Computed values

| compound | space group | case | method | theoretical Eg [eV] | experiment |
|---|---|---|---|---|---|
| Y₂Pt₂In | P4/mbm, #127 | (001) biaxial strain, ε∥ = +3%, ε⊥ = 0 | HSE12s+SOC | 0.00 | - |
| rhombohedral ScCuO₂ | - | - | HSE06 | 3.66 | optical gap 3.88 eV (3-layer polytype, powder, UV-vis absorption spectra) |